{"formula": "LaCuSn", "sg": "F-43m, No. 216", "xc": "r2SCAN", "average Bader volume of La [Å3]": 23.3, "average Bader volume of Cu [Å3]": 19.1, "average Bader volume of Sn [Å3]": 33.8}
{"formula": "Ca2Ru2SnSi", "sg": "P4mm, No. 99", "xc": "r2SCAN", "σ_abs/V for a small spherical nanoparticle in water at λ = 400–700 nm [μm²/μm³]": 16, "σ_abs/V for a small spherical nanoparticle in water at λ = 700–1350 nm [μm²/μm³]": 5.9}
{"formula": "SrAg5", "sg": "P6/mmm", "xc": "r2SCAN", "resistivity × MFP, worst axis [×10⁻¹⁶ Ω m²]": 15.5}
{"formula": "Cu2MoS4", "sg": "P-42m", "xc": "HSE06", "computed energy gap [eV]": 1.83}
{"formula": "Sr4O3F2", "sg": "C2/m", "xc": "r2SCAN", "hydrostatic pressure coefficient of the energy gap [meV/GPa]": 50.1, "computed slope of E_g versus the natural logarithm of volume [eV]": -3.35, "computed dE_g^dir/d ln V [eV]": -3.38, "K [GPa]": 66.8}
{"formula": "MgRuSi", "sg": "Pnma, No. 62", "xc": "r2SCAN", "spectral width of the hyperbolic regime [eV]": 0.00, "average interband ε₂ between 800 and 2500 nm": 36}
{"formula": "Sc4MgRhIr2", "sg": "R-3m", "xc": "r2SCAN", "average Sc Bader charge [e]": 1.53, "average Mg Bader charge [e]": 1.41, "average Rh Bader charge [e]": -1.47, "average Ir Bader charge [e]": -3.03}
{"formula": "PmSeCl", "sg": "P21/m", "xc": "r2SCAN+rVV10", "shortest Pm–Cl bond length [angstrom]": 2.87, "shortest Pm–Se bond length [angstrom]": 2.90}
{"formula": "C17H17N3O2S", "sg": "P21, No. 4", "xc": "r2SCAN+rVV10", "m_e* [m0]": 19.00}
{"formula": "LaCoRuGe2", "sg": "I-4m2", "xc": "r2SCAN", "shortest Co–Ge bond length [angstrom]": 2.40, "shortest Ru–Ge bond length [angstrom]": 2.40, "shortest La–Ge bond length [angstrom]": 3.26}
{"formula": "Cs2PdBr2Cl2", "sg": "Cmmm, No. 65", "xc": "r2SCAN+rVV10 shifted to the HSE06 gap", "n_a(589 nm)": 1.90, "refractive index n along [010] at λ = 589 nm": 1.81, "c-axis refractive index at 589 nm": 1.64}
{"formula": "Gd3Y13O24", "sg": "P1, No. 1", "xc": "r2SCAN", "number of 5d electrons per gadolinium atom in filled states": 1.2, "VBM-referenced center of mass of the occupied Gd 5d partial DOS [eV]": -2.00, "number of 4f electrons per gadolinium atom in filled states": 7.1, "VBM-referenced center of mass of the occupied Gd 4f partial DOS [eV]": -1.73, "number of 4d electrons per yttrium atom in filled states": 1.2, "VBM-referenced center of mass of the occupied Y 4d partial DOS [eV]": -1.99}
{"formula": "Sc2NiAs", "sg": "Amm2", "xc": "r2SCAN", "C11 [GPa]": 185, "C12 [GPa]": 79.0, "C13 [GPa]": 81.3, "C22 [GPa]": 174, "C23 [GPa]": 58.8, "C33 [GPa]": 199}
{"formula": "Sr2Mn2CuAs2O2", "sg": "I-4m2, No. 119", "xc": "r2SCAN", "remark": "metallic, and in good metals electrons carry most of the heat", "bulk-to-shear modulus ratio": 1.41, "longitudinal sound velocity [km s⁻¹]": 5.18, "S-wave velocity V_S [km s⁻¹]": 3.13, "average speed of sound [km s⁻¹]": 3.46, "Θ_D [K]": 401, "κ_min [W/mK]": 0.96, "experiment": "Sr2Mn2CuAs2O2 (alloy, I4/mmm): Debye temperature 260 K (calorimetric, T^3 term of heat capacity)"}
{"formula": "MnZr4(PO4)6", "sg": "R-3, No. 148", "xc": "r2SCAN+U", "number of 2p electrons per oxygen atom in filled states": 5.0, "VBM-referenced center of mass of the occupied O 2p partial DOS [eV]": -2.78}
{"formula": "Rb4Cu3HgF12", "sg": "Im-3m, No. 229", "xc": "r2SCAN", "Cu local moment [Bohr magnetons]": 0.76}